Computed values

crystal; symmetry; functional; remark; result; experiment
C8H4N2; Pmn21; r2SCAN+rVV10 shifted to the HSE06 gap; -; "refractive index extrapolated to infinite wavelength 1.82; electronic part of the relative permittivity (εel) 3.31; n(589 nm) 1.88; long-wavelength refractive-index anisotropy 0.362; 589 nm birefringence 0.407; νd 17"; -
TbFe3(BO3)4 (terbium ferroborate); P3121; HSE; 4f moments left out; maximum absolute site-projected moment within Fe spheres 4.08 Bohr magnetons; ordered moment = 4.4 μB (for Fe, roughly, at 2 K, by neutron diffraction, on a powder)